{"formula": "zinc-blende boron phosphide", "xc": "PET-OMAD-S (machine-learned potential)", "volume [A^3/atom]": 11.5, "experiment": "volume = 11.77 Å³/atom (diffraction)"}
{"formula": "petříčekite (copper diselenide)", "xc": "PET-MAD-S 1.6 (machine-learned potential)", "volume [A^3/atom]": 19.6, "experiment": "volume = 19.43 Å³/atom (diffraction)"}